Simulation summary

θ-tantalum nitride / PET-MAD-S 1.6 (machine-learned potential) / atomic volume 11 Å^3/atom [lab value: volume = 10.78 Å³/atom (diffraction)]
body-centered cubic tantalum / DFT (r2SCAN) / atomic volume 18 Å^3/atom [lab value: volume = 18.06 Å³/atom (diffraction)]